PBE+D3(BJ) gives HfSSe (space group P6_3mc) a V/N of 22.7 Å³ per atom.

SevenNet-0 (machine-learned potential) gives In2GaAlP4 (space group Pmm2) a V/N of 23.5 Å³ per atom.

CHGNet 0.3.0+D3(BJ) (machine-learned potential) predicts that ordered WS0.5Se1.5 (space group P3m1) has a V/N of 19.4 Å³ per atom.

Stillinger-Weber (force field) predicts that ordered Cd0.5Zn0.5Se0.5Te0.5 (space group Pmm2) has a V/N of 28.0 Å³ per atom.

MACE-MPA-0+D3(BJ) (machine-learned potential) gives ordered Mg0.5Cd0.25Zn0.25S (space group C2/m) a V/N of 17.5 Å³ per atom.

PET-OMAD-S (machine-learned potential) predicts that Si3GeSn2 (space group I-4m2) has a V/N of 24.9 Å³ per atom.

DFT-LDA predicts that ordered Mg0.25Cd0.25Zn0.5S (space group P3m1) (1 + 1 superlattice) has a V/N of 21.0 Å³ per atom.

r2SCAN meta-GGA predicts that HfNbCN (space group R3m) (2 + 2 superlattice) has a V/N of 11.5 Å³ per atom.

DFT (PBEsol) predicts that CrMoN2 (space group P-3m1) (remark: doubtful) has a V/N of 8.9 Å³ per atom.

DFT (PBEsol) predicts that TiSnO4 (space group Cmmm) (3 + 3 superlattice) has a V/N of 11.3 Å³ per atom.

PET-OMAD-S+D3(BJ) (machine-learned potential) predicts that Cd3STeSe (space group Pmm2) (1 + 1 superlattice) has a V/N of 27.8 Å³ per atom.

PET-MAD-S 1.6 (machine-learned potential) predicts that ordered Hf0.5Zr0.5TiN (space group P2_1) (2 + 2 superlattice) has a V/N of 13.9 Å³ per atom.

DFT (PBE) predicts that ZrWN2 (space group P-6m2) has a V/N of 12.9 Å³ per atom.

DFT-LDA predicts that ordered Hg0.5Zn0.5Te (space group P3m1) has a V/N of 30.5 Å³ per atom.

In experiments on ZnO (P63mc), the volume is 11.90 Å³/atom (293 K, diffraction). PBE+D3(BJ) predicts that zinc oxide (space group P4/nmm) has a V/N of 13.4 Å³ per atom.

DFT (PBEsol) gives Bi2FeRuO6 (space group R3) (1 + 1 superlattice) a V/N of 12.1 Å³ per atom.